trigonal TiCrN2 [P3m1] by PET-OMat-S (machine-learned potential) → heat of formation -1.1 eV/atom
AlAsO4 [P3121] by PET-OMat-S+D3(BJ) (machine-learned potential) → volume per atom 14 Å3/atom [expt.: volume 13.66 Å³/atom (diffraction)]